Calculated properties

* SrCd4 [I4/mmm]: PET-MAD-S 1.6 (machine-learned potential) (remark: doubtful: it relaxed to a cell whose proportions differ from the given one's by over 8%) bulk modulus 41 GPa
* rhombohedral Ca4As2BrI [R-3m]: r2SCAN volume 29.7 Å³/atom
* cubic Ba3MgN [Pm-3m]: PBEsol bulk modulus 28 GPa
* trigonal SrRu2O6 [P-31m], biaxial ε∥ = -4.5%, (0001) plane: PBE0 (remark: doubtful) calculated smallest direct gap 1.173 eV; vs observed: unstrained SrRu2O6 (P-31m): band gap 0.4 eV (single crystal, 10 K, Ru L3 RIXS)
* orthorhombic La4Ni4As2SbP [Imm2]: r2SCAN mean distance from Sb to its 3 nearest neighbours 2.547 Å
* Nb2Ni3Pt [C2]: RPA@r2SCAN (remark: doubtful: it includes the strain energy of another functional's geometry) energy of mixing from NbPt2 and NbNi2 in the Immm structure 1.747 meV/atom
* orthorhombic GeClBr [Pmn2_1]: r2SCAN+rVV10 lowest optical phonon at the zone centre (negative if imaginary) 40.66 cm⁻¹
* tetragonal Fe4Al3Si [P4/mmm]: PBEsol energy of formation -0.45 eV/atom
* GaAlB3N5 [R3m], at 10 GPa: LDA volume 7.4 Å³/atom
* monoclinic CdSn2I3Br3 [Cm]: rVV10 (remark: doubtful: the cell and its end members may not have kept one structure) energy of mixing from CdSn2I6 and CdSn2Br6 in the C2/m structure 12.26 meV/atom
* GeSi4C [Cm]: r2SCAN-L density of states within about 0.4 eV of the Fermi level 0.095 states/eV per atom
* orthorhombic Ni3S [Cmcm]: PBEsol lowest optical phonon at the zone centre (negative if imaginary) 97.84 cm⁻¹
* hexagonal BaAg2Ga3 [P6/mmm], same cell size and shape as BaAg2Sn3: r2SCAN density of states within about 0.2 eV of the Fermi level 0.499 states/eV per atom, Drude plasma energy (mean over directions) 5.781 eV, Drude plasma energy (in the basal plane) 5.572 eV, Drude plasma energy (along c) 6.178 eV, resistivity times mean free path, ρλ (mean over directions) 12.82 10⁻¹⁶ Ω m², resistivity times mean free path, ρλ (in the basal plane) 13.67 10⁻¹⁶ Ω m²
* C54 TiSi2 [Fddd], -1.6% biaxial strain in the (100) plane: HSEsol calculated band gap 0.00 eV; vs observed: unstrained TiSi2 (face-centred orthorhombic, Fddd): band gap 0 eV (a metal, no gap)
* monoclinic BeMg3TeS3 [Cm]: r2SCAN (remark: doubtful) hole mass (harmonic mean over directions) 0.565 m_e
* γ-CuI [F-43m], at 1 GPa: PET-OMAD-S (machine-learned potential) longitudinal speed of sound in a polycrystal 3.468 km/s, transverse speed of sound in a polycrystal 1.554 km/s, elastic Debye temperature 176.4 K; vs observed: CuI (F-43m) at ambient pressure: Debye temperature 165 K (from elastic constants, from the elastic constants measured by Hanson et al.); CuI (zincblende, F-43m) at ambient pressure: longitudinal speed of sound 2.797 km/s (single crystal, 300 K, Hill average of single-crystal constants, ultrasonic pulse)
* cubic HfNiCuIn [F-43m]: HSEsol calculated band gap 0.00 eV
* monoclinic Li5TlO4 [P2/m]: LDA mean electron mass 0.47 m_e
* tetragonal Na2TlPSe4 [I-42m]: HSE06 energy of formation -0.69 eV/atom
* tetragonal B2NP [P-4m2], under an applied pressure of 6 GPa: AM05 volume 8.4 Å³/atom
* tetragonal SrHf2Pt2 [I4/mmm]: r2SCAN phonon-limited resistivity at 300 K 23.9 μΩ cm
* ZrNbN2 [P4/mmm], +1.12% shear strain between [110] and [001]: revTPSS density of states within about 0.2 eV of the Fermi level 0.446 states/eV per atom, mean Fermi velocity 8.348 10⁵ m/s, energy relative to the unstrained cell 0.418 meV/atom, shear stress 1.081 GPa
* Tl3Ga3SeS2Te3 [P1], at 1 GPa: r2SCAN+D3(BJ) lowest optical phonon at the zone centre (negative if imaginary) 32.22 cm⁻¹
* AgCd2InS4 [I-42m], at 3 GPa: PBE0 (remark: without LO-TO splitting) top optical phonon 336 cm-1